r2SCAN predicts that LiBiH6 (R-3) (remark: doubtful) has a density of states within about 0.2 eV of the Fermi level of 0.048 states/eV per atom.
PBE+D3(BJ) predicts that WMoP2Cl2 (P-6m2) (at 3 GPa) has a density of states within about 0.2 eV of the Fermi level of 0.661 states/eV per atom.
PBEsol gives LaAu (Cmcm) a density of states within about 0.2 eV of the Fermi level of 0.724 states/eV per atom, a mean Fermi velocity of 4.409 10⁵ m/s, a Drude plasma energy (mean over directions) of 4.039 eV and a resistivity times mean free path, ρλ (mean over directions) of 16.42 10⁻¹⁶ Ω m².
PBE+D3(BJ) gives TiCl2 (P-3m1) (at 0.5 GPa) a density of states within about 0.2 eV of the Fermi level of 0.653 states/eV per atom, a spin polarisation near the Fermi level of 12.35 % and a largest spin moment on one atom of 0.103 μB.
PBEsol predicts that CaCu5-type LaCo5 (-1% [1-100] uniaxial strain) has a density of states within about 0.2 eV of the Fermi level of 1.572 states/eV per atom, a spin polarisation near the Fermi level of -79.61 %, a largest spin moment on one atom of 1.446 μB, an energy relative to the unstrained cell of 0.310 meV/atom and a uniaxial stress, positive in tension of -0.880 GPa. When unstrained LaCo5 (P6/mmm) is measured, the ordered moment is 1.76 μB (for Co, 293 K, time-of-flight neutron powder diffraction).
r2SCAN predicts that ordered InP0.5Sb0.5 (P3m1) (biaxially strained by -3.6% in the (10-10) plane) has a density of states within about 0.2 eV of the Fermi level of 0.033 states/eV per atom.
PBE gives ordered Ta0.25Nb0.75P (Pm) (+0.5% [001] uniaxial strain) a density of states within about 0.2 eV of the Fermi level of 0.708 states/eV per atom, an energy relative to the unstrained cell of 0.283 meV/atom and a uniaxial stress, positive in tension of 0.973 GPa.
r2SCAN predicts that IrPd2NiGe2 (P-4m2) has a density of states within about 0.2 eV of the Fermi level of 0.336 states/eV per atom.
r2SCAN gives PtPdNi2Ge4 (Pm) (biaxially strained by +1% in the (001) plane) (remark: doubtful: the average over energy may be far from the value at the Fermi level itself, and can even change the other way) a density of states within about 0.2 eV of the Fermi level of 0.277 states/eV per atom.
PBEsol predicts that L12 NbCo3 (Pm-3m) has a density of states within about 0.2 eV of the Fermi level of 0.998 states/eV per atom, a mean Fermi velocity of 2.619 10⁵ m/s, a shear modulus (Hill average) of 146.7 GPa, a Young's modulus (Hill average) of 371.1 GPa, an elastic constant C11 of 405.0 GPa and an elastic constant C12 of 192.0 GPa.
WC predicts that IrIn (Pm-3m) (biaxially strained by +1% in the (001) plane) has a density of states within about 0.2 eV of the Fermi level of 0.570 states/eV per atom and a mean Fermi velocity of 3.466 10⁵ m/s.
PBEsol predicts that Si2GeSn (P3m1) (+1.5% uniaxial strain along [0001]) has a density of states within about 0.2 eV of the Fermi level of 0.103 states/eV per atom.
PBE gives Fe3Co2Ni (P-3m1) (+2.25% biaxial strain in the (0001) plane) a density of states within about 0.2 eV of the Fermi level of 1.204 states/eV per atom, a spin polarisation near the Fermi level of -74.24 % and a largest spin moment on one atom of 2.748 μB.
rSCAN predicts that ZnGePAs (R3m) (+2% biaxial strain in the (0001) plane) has a density of states within about 0.2 eV of the Fermi level of 0.193 states/eV per atom and a mean Fermi velocity of 3.981 10⁵ m/s.
PBEsol predicts that Zr3Ga2 (P4/mbm) ([100], [001] shear strain component = +1.5%) has a density of states within about 0.2 eV of the Fermi level of 1.077 states/eV per atom, an energy relative to the unstrained cell of 1.210 meV/atom and a shear stress of 1.339 GPa.
r2SCAN predicts that TiTa3NbC5 (R3m) (-1% [0001] uniaxial strain) has a density of states within about 0.2 eV of the Fermi level of 0.272 states/eV per atom.